Q: What does optB88-vdW give for InTe (R3m) (on the lattice of InSe)?
A: The elastic constant C44 is 16.71 GPa and the Poisson's ratio (Hill average) is 0.360.

Task: estimate the PBE result for Sn2Si5C2Ge5 (R3m) (+1% uniaxial strain along [0001]).
Answer: computed band gap 0.00 eV

Q: What does LDA give for CuSbS₂ (P3m1)?
A: The formation energy is -0.13 eV per atom.
Experimentally, CuSbS2 (Pnma) has a formation enthalpy of -126.9 kJ/mol (powder, 298 K, EMF with a Cu+ solid electrolyte).

Task: estimate the PBE result for Sr₃SiSe (P3m1) (at 4 GPa).
Answer: lattice constant a 4.832 Å, lattice constant c 7.563 Å, density 4.016 g/cm³, mean distance to the nearest neighbour 3.071 Å, shortest distance from Sr to its first shell of neighbours 2.849 Å and longest distance from Sr to its first shell of neighbours 3.665 Å

Task: estimate the r2SCAN result for 2H-ScCuO2 (P63/mmc) (-1.2% biaxial strain in the (10-10) plane).
Answer: volume 12.5 Å³ per atom
In experiments on unstrained ScCuO2 (P63/mmc), the volume is 12.77 Å³/atom (50 K, diffraction).

Task: estimate the PBE result for a two-dimensional (2D) nanosheet of ZrHfSe₂Te₂ (+2.4% biaxial strain in its plane).
Answer: ionization energy 4.88 eV

Task: estimate the PET-OMAD-S (machine-learned potential) result for TaNb2B2 (P4/mbm) (+1.5% biaxial strain in the (001) plane).
Answer: energy relative to the unstrained cell 7.760 meV/atom and mean in-plane stress, positive in tension 6.553 GPa

Q: What does LAK give for a two-dimensional (2D) nanosheet of CdCl₂ (+1.6% biaxial strain in its plane)?
A: The computed smallest direct gap is 4.680 eV.

Task: estimate the PBEsol result for Mo₂Si₅C₇ (R3m).
Answer: volume 11.0 Å³ per atom

Task: estimate the r2SCAN result for a two-dimensional (2D) nanosheet of VS₂ (+2.4% biaxial strain in its plane) (remark: doubtful).
Answer: magnetic moment 0.30 μB per atom

Task: estimate the PET-OMat-S (machine-learned potential) result for SnHfS₄ (P2₁/m).
Answer: volume 21.5 Å³ per atom

Q: What does PBEsol give for TiPd2Hg (Fm-3m) (on the lattice of TiPd2Zn)?
A: The mean distance to the nearest neighbour is 2.658 Å and the mean distance from the Hg site to its 8 nearest neighbours is 2.658 Å.

Q: What does MACE-MPA-0 (machine-learned potential) give for SnTiZn₂O₆ (C2/m)?
A: The bulk modulus is 123 GPa.

Q: What does vdW-DF-C09 give for W2S3Te (P3m1)?
A: The volume is 19.1 Å³ per atom.

Q: What does PBE+D3(BJ) give for Pb₃ZnO₄ (I4mm)?
A: The formation energy is -1.08 eV per atom.

Q: What does PBEsol give for Zr₂BiLiSe₆ (Pmm2)?
A: The computed smallest direct gap is 0.860 eV.

Q: What does rev-vdW-DF2 give for CuCoTe₃ (C2/m)?
A: The shortest distance from Co to its first shell of neighbours is 2.351 Å and the longest distance from Co to its first shell of neighbours is 2.579 Å.

Task: estimate the PBEsol result for MnZn₃O₄ (Pm-3m).
Answer: computed band gap 0.00 eV

Task: estimate the PBE result for La2AlLuO6 (P3m1).
Answer: formation energy -3.06 eV per atom

Task: estimate the PBEsol result for Ga₂Co₆Mn₃Si (I4/mmm) (+0.5% biaxial strain in the (001) plane).
Answer: strain normal to the (001) plane -0.627 %

Q: What does SevenNet-l3i5 (machine-learned potential) give for Al₂InGa₂N₅ (R3m) (+1% biaxial strain in the (0001) plane)?
A: The volume is 10.0 Å³ per atom.

Q: What does rSCAN give for a sheet of ScSbSe2Te (+0.5% biaxial strain in its plane) (remark: doubtful)?
A: The electron affinity is 5.01 eV.

Q: What does PET-OMat-S (machine-learned potential) give for ordered Sn₀.₅Ge₀.₅Se₂ (C2/m) (P-3m1 order) (remark: doubtful: it includes the strain energy of another functional's geometry)?
A: The energy relative to the C2/m order is 4.229 meV/atom.

Q: What does rev-vdW-DF2 give for Cd2SSe (R-3m)?
A: The formation energy is -0.59 eV per atom.